Computed values

GLLB-SC predicts that Cd3BeTe4 (space group Pmm2) has a calculated bandgap of 1.9 eV. LDA (VWN) gives ZnCu2SiS2Se2 (space group Fmm2) an effective mass of electrons of 0.13 m_0. MACE-MPA-0 (machine-learned potential) gives Pt3Au2La (space group Cmmm) a volume of 20 Å3/atom. optB88-vdW predicts that PdMgBa2 (space group R3m) has a volume of 39 Å3/atom. PET-OMat-S (machine-learned potential) gives VAlCl6 (space group R-3) a K_0 of 33 GPa. AM05 predicts that IrVO4 (space group Cmmm) has a near-Fermi-level density of states (DOS, window half-width ≈ 0.2 eV) of 0.606 states/eV per atom, a spin polarization near E_F of 49.43 % and a largest local magnetic moment (spin contribution) of 0.730 μ_B. r2SCAN predicts that ZrTi5 (space group P-62m) has a formation energy of 0.0 eV/atom. HISS gives Al2GaInSb4 (space group I-4) a calculated direct band gap of 1.675 eV and a hole effective mass (harmonic mean over directions) of 0.163 m_0. AM05 gives NiCoZrSi2 (space group I-4m2) (-2% uniaxial strain along [001]) a calculated bandgap of 0.0 eV. LDA predicts that B7NSb6 (space group I-4m2) has a near-Fermi-level density of states (DOS, window half-width ≈ 0.4 eV) of 0.076 states/eV per atom. r2SCAN predicts that SnRuCo2 (space group Fm-3m) has a calculated bandgap of 0.0 eV. r2SCAN gives high-pressure clinoenstatite (magnesium metasilicate) (-1.5% biaxial strain in the (001) plane) a volume of 10 Å3/atom. Measurements on unstrained MgSiO3 (Pbca) find a volume of 10.41 Å³/atom (diffraction). HISS predicts that HfPd6Zn (space group P4/mmm) (-0.75% biaxial strain in the (001) plane) has a near-Fermi-level density of states (DOS, window half-width ≈ 0.2 eV) of 0.341 states/eV per atom, an elastic strain energy of 0.826 meV atom⁻¹ and a mean biaxial stress (tension positive) of -1.199 GPa. PET-OMat-S (machine-learned potential) predicts that Al2Mo3W3 (space group P-4m2) has a K_0 of 225 GPa. PBEsol gives In3BN2SbP (space group Cm) a modulus of rigidity (Hill average) of 37.12 GPa, a Hill-averaged Young's modulus of 97.53 GPa, a Poisson's ratio (Voigt–Reuss–Hill average) of 0.314, a speed of sound (longitudinal, polycrystalline) of 4.764 km/s, a polycrystalline transverse sound velocity of 2.481 km/s and a Debye temperature Θ_D from the average sound velocity of 312.8 K. vdW-DF-cx gives CuHg2GaSeS3 (space group P1) a volume of 23 Å3/atom. PET-OMAD-S (machine-learned potential) gives HgMgTe2 (space group I-42d) (at 1 GPa) (remark: without LO-TO splitting) a highest Γ-point phonon frequency of 259 cm⁻¹. PBEsol gives VNbWP3 (space group R3) a near-Fermi-level density of states (DOS, window half-width ≈ 0.4 eV) of 0.436 states/eV per atom and a highest Gamma-point phonon wavenumber of the calculated cell of 450.8 cm⁻¹. evGW@r²SCAN gives bismuth tantalate (BiTaO4) (space group I4_1/a) a calculated bandgap of 4.9 eV. Experiment gives BiTaO4 (phase not stated) a band gap of 2.6 eV. PET-OMat-S (machine-learned potential) gives AgTeS (space group P1) a Debye temperature Θ_D from the average sound velocity of 143.6 K. r2SCAN gives CdZnS2 (space group Pmc2_1) an average κ_L at 300 K of 11.78 W/m·K and an isotopically pure lattice thermal conductivity κ_pure at 300 K, averaged over x, y and z of 12.44 W/m·K. r²SCAN+D3(BJ) gives AlIn4P4As (space group Imm2) a hole effective mass (harmonic mean over directions) of 0.207 m_0. HSE06 gives LaCaAuAg (space group F-43m) a formation energy of -0.6 eV/atom. PBEsol gives Ca4SiGe (space group R-3m) an elastic modulus C33 of 65.66 GPa, an elastic modulus C44 of 29.78 GPa, a Poisson's ratio (Voigt–Reuss–Hill average) of 0.230, a speed of sound (longitudinal, polycrystalline) of 5.455 km/s, a polycrystalline transverse sound velocity of 3.229 km/s and a Debye temperature Θ_D from the average sound velocity of 343.1 K.